First-principles data

We ran r2SCAN on Li17Sr6Rh6 (space group Fm-3m) and found that its mass density is 3.60 g/cm^3, its energy above the lowest-energy combination of other phases is 47 meV/atom, its energy of cohesion is 2.49 eV atom⁻¹ and its DOS at the Fermi level is 0.42 per eV per atom.
When Sb5O7I (space group P-62c) is calculated with r2SCAN, static, by perturbation theory, the largest static nonlinear optical coefficient d for parallel polarisations is 1.12 pm/V and the powder average of the second-order non-linear coefficient d at zero frequency is 0.77 pm/V.
We ran r2SCAN+rVV10, harmonic on K7NaSe3 (space group P63mc) (element: K) and found that its lowest zone-center optical phonon frequency from r2SCAN (imaginary modes shown as negative) is 35 cm-1, its maximum Γ-point phonon frequency ω_max (r²SCAN, no non-analytic term correction) is 175 cm-1, its lowest phonon frequency at cell-doubling wave vectors from r2SCAN (negative values denote imaginary modes) is 22 cm-1, its r2SCAN most negative phonon frequency (0 if no imaginary modes) is 0 cm-1, its maximum phonon energy ħω_max (r²SCAN) is 176 cm-1 and its r2SCAN phonon frequency averaged over all modes is 95 cm-1.
We ran PBEsol on LiPd4H3 (space group I-4m2) and found that its magnetic moment is 0.00 μB/atom.
When 1T-TiTe2 (space group P-3m1) is calculated with r2SCAN+rVV10, the solar absorptance α_s (flat surface) is 55 %, the −ε_1/ε_2 at 633 nm is 0.00, the spectral reflectance at 633 nm is 33 %, the light transmittance τ_v of a layer of thickness 10 nm under daylight illumination is 44 %, the polarised reflectance contrast ΔR at 633 nm is 0 points and the mean imaginary relative permittivity ε″ due to interband transitions in the 800–2500 nm range is 21.7.
We ran r2SCAN+rVV10 on SiP2OF2 (space group P1) and found that its computed Kane parameter E_p for the transition across the lowest direct bandgap is 1.59 eV.
We ran r2SCAN on K2Ti(OH)6 (space group R-3) and found that its E_f is -1.71 eV atom⁻¹.
Measurements on Si3N4 (P63/m) find a density of 3.2 g/cm³ (ceramic, hot-pressed, >95% Si3N4). Measurements on Si3N4 (α, P31c) find a cohesive energy of 3993.2 kJ/mol, or 5.9124 eV per atom. When beta-Si3N4 (space group P63/m) is calculated with r2SCAN, the mass density is 3.20 g/cm^3, the energy above the lowest-energy combination of other phases is -500 meV/atom and the energy of cohesion is 6.02 eV atom⁻¹.
When PdCuH (space group P4/mmm) is calculated with PBEsol, the atomic volume is 9.6 Å³ per atom.
We ran r2SCAN on NaCa2Cu3Sb3 (space group Pnma) and found that its E_f is -0.60 eV atom⁻¹.
We ran phonons alone in PBEsol, at 300 K on MoNiP2 (space group P63/mmc) and found that its electron MFP at 300 K is 11.2 nm.
We ran r2SCAN on Th3OsRhSb3 (space group P3m1) and found that its mass density is 10.17 g/cm^3, its energy above the lowest-energy combination of other phases is 79 meV/atom and its energy of cohesion is 5.79 eV atom⁻¹.
When orthorhombic Y2TiO5 is calculated with HSE06, the static dielectric constant ε_0 is 14.4.
In the lab, SnO (P4/nmm) shows a smallest direct gap of 2.27 eV. In the lab, SnO (tetragonal, PbO (red) type, P4/nmm) shows a density of 6.25 g/cm³. When tin(II) oxide (space group P21/c) is calculated with HSE06, the computed lowest direct bandgap is 2.29 eV and the mass density is 5.32 g/cm^3.
We ran TASK on Li3Sn2Cl7 (space group P1) and found that its computed E_g is 4.70 eV.
When RbLi2P (space group Pmmn) is calculated with r2SCAN, the E_f is -0.65 eV atom⁻¹.
Measurements on PbI2 (trigonal, P-3m1) find a formation enthalpy of -175.5 kJ/mol, or -0.6063 eV/atom (298 K). We ran r2SCAN+rVV10 on plumbous iodide (space group P-62m) and found that its E_f is -0.65 eV atom⁻¹.
When gold sesquioxide (space group Fdd2) is calculated with r2SCAN, the hydrostatic piezoelectric charge coefficient is 1.4 pC/N, the minimum principal piezoelectric strain coefficient for a field along the polar axis is -1.7 pC/N, the largest shear piezoelectric strain constant is 8.1 pC/N and the highest piezoelectric coupling k² for thickness-shear vibration is 2.3 %.
Measurements on BiSbTeSe2 (tetradymite solid solution, R-3m) find a band gap of 0.3 eV (77 K, scanning tunneling spectroscopy). When BiSbTeSe2 (space group P21/m) is calculated with HSE06, the computed lowest direct bandgap is 0.93 eV.
We ran r2SCAN on Sn12As2P7 (space group P-3m1) and found that its mass density is 5.98 g/cm^3, its energy of cohesion is 3.27 eV atom⁻¹ and its DOS at the Fermi level is 0.30 per eV per atom.
We ran r2SCAN on LaZn2Al2 (space group I4/mmm) and found that its mass density is 5.44 g/cm^3, its energy of cohesion is 3.32 eV atom⁻¹ and its DOS at the Fermi level is 0.30 per eV per atom.
We ran r2SCAN+rVV10 on Pd2AuTe3Se3 (space group R3) and found that its atomic volume is 22.3 Å³ per atom.
We ran RPBE on HfZrN2 (space group R-3m) (compare: structure) and found that its RPBE equilibrium volume is 12.15 Å³ per atom and its RPBE formation energy is -1.516 eV atom⁻¹.
When Ba2CaAu2 (space group Immm) is calculated with PBE, the mass density is 6.64 g/cm^3, the energy above the lowest-energy combination of other phases is 38 meV/atom, the energy of cohesion is 2.97 eV atom⁻¹ and the DOS at the Fermi level is 0.95 per eV per atom.